Computed values

BaCdAg2Zn in No. 22 | HISS | volume per atom: 26.0 A^3/atom
CaLaPtCu in No. 38 | HSE12s | volume per atom: 25.0 A^3/atom
Lu2O2Se in No. 164 | DFT (PBEsol) | volume per atom: 15.9 A^3/atom
Mg3BeSe2Te2 in R3m | DFT (PBEsol) | volume per atom: 26.8 A^3/atom
LiCu2Si in No. 225, under an applied pressure of 5 GPa | PET-OMAD-S (machine-learned potential) | volume per atom: 11.0 A^3/atom [expt.: LiCu2Si (Fm-3m) at ambient pressure: volume 12.04 Å³/atom (diffraction)]
TiV2SiC4 in P3m1 | DFT (LDA) | volume per atom: 11.2 A^3/atom
BaGaAlSe4 in P4/nbm | DFT (PBEsol) | volume per atom: 28.0 A^3/atom
hcp Ir in P63/mmc, +3.6% biaxial strain in the (11-20) plane | DFT (r2SCAN) | volume per atom: 15.0 A^3/atom [expt.: unstrained Ir (Fm-3m): volume 14.15 Å³/atom (diffraction)]